Ti4Co2O (Fd-3m): calculated and measured properties

Bulk modulus. Calculations give 183 GPa with r2SCAN. Experiment gives 192 GPa (powder, 295 K, synchrotron XRD to 55.8 GPa).

Band gap. Calculations give 0.00 eV with r2SCAN. Experiment gives 0 eV (metallic, no gap).